- SrBaAsI (space group R3m), -0.8% biaxial strain parallel to (11-20): HSE06 length of lattice vector a 4.703 angstrom, c lattice constant 24.14 angstrom, mass density 4.569 g/cm^3, average nearest-neighbor distance 3.242 angstrom, shortest I–neighbor distance in the first coordination shell 3.544 angstrom, longest I–neighbour distance in the first coordination sphere 3.714 angstrom
- 2H-WS2 (space group P63/mmc), +2% biaxial strain in the (0001) plane, other dimensions held: rev-vdW-DF2 strain energy Es 12.36 meV atom⁻¹, mean in-plane stress (negative in compression) 5.476 GPa
- LiCsSe (space group P-6m2): PET-OMAD-S (machine-learned potential) (remark: without LO-TO splitting) top zone-centre optical mode 330 cm-1
- ordered In0.8Al0.2P (space group I-4): LDA formation energy from the elements -0.3 eV/atom
- ScTi3Ag4 (space group I4mm): HSE12 computed Eg 0.0 eV
- WCaO4 (space group P2/c), +1.6% biaxial strain parallel to (100): r2SCAN (remark: without LO-TO splitting) top zone-centre optical mode 908 cm-1; vs lab value: unstrained WCaO4 (I41/a): highest zone-centre phonon 911 cm⁻¹ (room-temperature Raman scattering)
- MoSi2-type AlAu2, +3% biaxial strain parallel to (110): PBEsol (remark: doubtful) strain energy Es 13.87 meV atom⁻¹
- Hf4AsC2S (space group P-6m2): r2SCAN computed Eg 0.0 eV